DFT results

Q: What does revPBE+D3 give for monoclinic Pb$_2$VO$_8$Se$_2$Cl [#4] (remark: D3 may have made this false)?
A: The unit-cell edge length a is 8.397 Å, the unit cell dimension b is 5.347 Å, the c-axis length is 10.723 Å and the angle between the a and c axes is 111.17 degrees.
Experimentally, it has a = 8.333, b = 5.317, c = 10.71 Å (single crystal, 293 K, single-crystal X-ray diffraction, on the paper's own axes).

Q: What does B3LYP give for cubic NaI [#225]?
A: The K$_0$ is 14 GPa.
In experiments on NaI (Fm-3m), the bulk modulus is 15 GPa (shock wave).

Q: What does HSE06+D3 give for sphalerite ZnTe?
A: The ε$_∞$ is 7.32.
As measured, it has an electronic permittivity of 7.28 (300 K).

Q: What does AM05 give for zinc-blende InAs [#216]?
A: The ΔH$_f$ is -0.2 eV atom⁻¹.
Experiment gives it a formation enthalpy of -0.304 eV/atom (298 K).